[PBEsol] ScRhNiIn (space group F-43m): cell volume per atom = 15.6 Å³/atom
[r2SCAN] tetragonal zircon BiVO4 (space group I41/amd), +0.8% uniaxial strain along [100]: cell volume per atom = 14.4 Å³/atom [experiment: unstrained BiVO4 (I41/amd): volume 14.63 Å³/atom (diffraction)]
[rev-vdW-DF2] Ti4Zr (space group I4/m): cell volume per atom = 18.0 Å³/atom
[PBEsol] RuIr3Ga4 (space group Im-3m): cell volume per atom = 13.6 Å³/atom
[PET-OMAD-S (machine-learned potential)] WSTe (space group F-43m): cell volume per atom = 21.8 Å³/atom
[PBEsol] Ti2Ru4IrAl3 (space group P4mm): cell volume per atom = 13.6 Å³/atom
[r2SCAN] CdZn4S2Te3 (space group R3m): cell volume per atom = 26.1 Å³/atom
[r2SCAN] BaMnWO6 (space group P312), -1% uniaxial strain along [11-20]: cell volume per atom = 14.4 Å³/atom